Computed values

[DFT-PBE] WO3 [Cmcm], +2.4% uniaxial strain along [001]: volume per atom = 14.5 Å3/atom; vs measured: unstrained WO3 (P21/c): volume = 13.24 Å³/atom (diffraction)
[DFT-PBE] Mg8Fe4B [Fd-3m]: maximum local spin moment = 2.130 μ_B
[DFT (LDA)] MnTe [P63/mmc]: volume per atom = 17.4 Å3/atom; vs measured: MnTe (Fm-3m): volume = 26.73 Å³/atom (diffraction)
[DFT-PBEsol] M'-YTaO4 [P2/c], -2% uniaxial strain along [001]: calculated bandgap energy = 3.94 eV; vs measured: YTaO4 (P2/c): optical gap = 5.1 eV (at an unstated temperature, from absorption and luminescence, on a powder)
[DFT (LDA)] Co2Al [No. 164]: net magnetic moment μ = 0.63 μB/atom
[DFT-PBEsol] TiO2 [No. 154], lattice parameters set to GeO2 values: static dielectric constant = 9.6; vs measured: unstrained TiO2 (phase not stated): static permittivity = 96 (polycrystal, 298 K, at 1 MHz)
[DFT-PBEsol] Ta2NbRu3 [P4/mmm]: volume per atom = 15.6 Å3/atom
[DFT-PBE] InGaO3 [Cm], +1.5% biaxial strain in the (100) plane: volume per atom = 12.6 Å3/atom; vs measured: unstrained InGaO3 (P63/mmc): volume = 11.42 Å³/atom (diffraction)
[PET-OMat-S+D3(BJ) (machine-learned potential)] PtS2 [No. 164]: volume per atom = 17.3 Å3/atom; vs measured: volume = 18.26 Å³/atom (diffraction)
[DFT-PBE] CdSb2TiS6 [No. 146]: hole conductivity effective mass (directional harmonic mean) = 0.625 m0
[DFT-PBE] Ti4WC5 [No. 166]: density of states within about 0.2 eV of the Fermi energy = 0.240 states/eV per atom
[DFT (LDA)] In2PBr [No. 187]: volume per atom = 33.3 Å3/atom
[DFT-PBE] PbAl2HfO6 [No. 155]: me* = 0.84 m0
[CHGNet 0.3.0 (machine-learned potential)] chalcopyrite CuGaS2 [I-42d], +2.4% biaxial strain in the (100) plane: volume per atom = 19.2 Å3/atom; vs measured: unstrained CuGaS2 (I-42d): volume = 18.75 Å³/atom (diffraction)
[r2SCAN+D3(BJ)] AuCu2Sn3 [No. 8], (001)-plane biaxial strain: -0.75%: volume per atom = 19.6 Å3/atom
[DFT (r2SCAN)] Co2Ni3Si10 [Immm], +1% biaxial strain in the (001) plane: density of states within about 0.4 eV of the Fermi energy = 0.155 states/eV per atom
[DFT-PBE] Cu2Te [No. 15]: energy difference ΔE with respect to the Fm-3m phase = 9.47 meV/atom
[EAM (force field)] FeCoNi [No. 156]: volume per atom = 11.3 Å3/atom
[DFT (LDA)] 4H-SiC [P63mc], started as P63mc (form 1): calculated bandgap energy = 2.19 eV; vs measured: band gap = 3.26 eV (4H, below 5 K)
[DFT-PBEsol] BiCl3, 2D sheet: calculated min. direct gap = 3.395 eV
[non-SCC DFTB (tight binding)] beta-quartz SiO2, (10-10)-plane biaxial strain: -1.2%: elastic strain energy = 2.538 meV/atom, mean in-plane normal stress in the tension-positive convention = -2.614 GPa
[PBE+D3(BJ)] hexagonal La2O3, (0001)-plane biaxial strain: -1.5%: lowest optical-branch frequency at the BZ center (negative for an imaginary mode) = 104.5 1/cm
[r2SCAN+rVV10] PbCdSe2 [No. 8] (remark: doubtful: it includes the strain energy of another functional's geometry): formation enthalpy = -0.55 eV atom⁻¹
[PBE+U] EuNi3Ge2 [P6/mmm]: net magnetic moment μ = 1.23 μB/atom
[hybrid DFT (HSE06)] WS2, 2D sheet, +3% in-plane biaxial strain: conduction band minimum below the vacuum level = 4.15 eV
[DFT (r2SCAN)] LiZn2InSe4 [I-42m], at 0.5 GPa: hole conductivity effective mass (directional harmonic mean) = 0.371 m0
[PBE+D3(BJ)] ordered W0.5Mo0.5S2 [No. 187], (0001)-plane biaxial strain: +2% (remark: without LO-TO splitting): ω_max(Γ) = 458 1/cm
[rev-vdW-DF2] PdSeS [No. 29]: maximum distance from S to its first-shell neighbors = 2.359 angstrom
[hybrid DFT (HSE06)] BiSbSe3, 2D sheet: calculated min. direct gap = 1.497 eV
[DFT (LDA)] Ga2Al2SbPAs2 [Ama2]: me* = 0.14 m0
[DFT-PBEsol] MoS3 [No. 74]: crystallographic density Dx = 4.291 g/cm3, average nearest-neighbour interatomic distance = 2.230 angstrom, lattice parameter a = 6.793 angstrom, unit-cell parameter b = 7.999 angstrom, lattice parameter c = 5.474 angstrom, average S-site bond length (first coordination sphere) = 2.230 angstrom
[DFT-PBE] In2Ga2N3As [Pm]: minimum first-shell distance around N = 1.957 angstrom, maximum distance from N to its first-shell neighbors = 2.271 angstrom